Rb4ZnP2 in R-3m; GGA-PBEsol; V/N 37 Å³/atom
strontium disulfide (SrS2) in C2/c; r²SCAN; ρ 3.269 g/cm^3; mean nearest-neighbour (NN) spacing 2.418 Å; lattice parameter along the a axis 9.078 Å; length of lattice vector b 4.560 Å; c lattice constant 8.477 Å; conventional unit cell angle β 118.5 degrees
Na2MgZnSTe2 in Cm; r²SCAN; formation energy from the elements -1.1 eV per atom
Sc4SiGeS2 in I-4m2; r²SCAN; room-temperature resistivity 25 μΩ-cm
AgAlIn2 in Amm2; mBEEF; density of states N(E) averaged over approximately E_F ± 0.2 eV 0.364 states/eV per atom; average Fermi velocity 11.13 10⁵ m/s
SnSi7 in Pmm2, in the GeSi7 lattice; GFN1-xTB (tight binding); calculated bandgap energy 0.0 eV
BaFeSeO6 in P312; SevenNet-l3i5 (machine-learned potential); V/N 15 Å³/atom
HfTa2N in P4/nmm, at a pressure of 2 GPa; r²SCAN; lowest optical-branch frequency at the BZ center (negative for an imaginary mode) 75.06 cm⁻¹
rocksalt sodium bromide; PET-MAD-S 1.6 (machine-learned potential); V/N 26 Å³/atom [measured: volume 26.65 Å³/atom (305 K, diffraction)]
ScGa2N3 in Imm2, in the ScIn2N3 lattice; GGA-PBEsol; lowest optical-branch frequency at the BZ center (negative for an imaginary mode) 137.8 cm⁻¹; ε_∞ (isotropic average) 7.327; long-wavelength refractive index n_∞ averaged over polarisation directions 2.707
Cs2RbPF6 in Fm-3m, in the Cs2RbAsF6 lattice; HSE12s+SOC; calculated bandgap energy 5.2 eV
SrCaPt2Zn in Imm2; HSE06; formation energy from the elements -0.9 eV per atom
Nb2Co5Ni in Cmmm; GGA-PBEsol; V/N 12 Å³/atom
mercuric telluride (HgTe) in F-43m, under uniaxial strain of +2% in the [111] direction, other dimensions fixed; Stillinger-Weber (force field) (remark: without LO-TO splitting); highest-frequency Γ mode without LO–TO splitting 168 cm⁻¹ [measured: HgTe (zinc blende, F-43m): highest zone-centre phonon 116 cm⁻¹ (film, 1.5 K, resonant Raman scattering)]
Mg2SeS in P4/mmm, m/n superlattice, m = 3, n = 3; r²SCAN; ρ 3.492 g/cm^3; mean nearest-neighbour (NN) spacing 2.603 Å; lattice parameter along the a axis 3.775 Å; c lattice constant 15.98 Å; mean Se–neighbor distance (6 nearest neighbors) 2.697 Å; mean S–neighbor distance (6 nearest neighbors) 2.638 Å
Ag2LaAs2 in P-3m1; HSE06; density of states N(E) averaged over approximately E_F ± 0.2 eV 0.481 states/eV per atom; G_H 25.13 GPa; polycrystalline Young's modulus (Hill) 67.56 GPa; elastic tensor component C11 116.1 GPa; elastic tensor component C12 48.70 GPa; elastic tensor component C13 53.75 GPa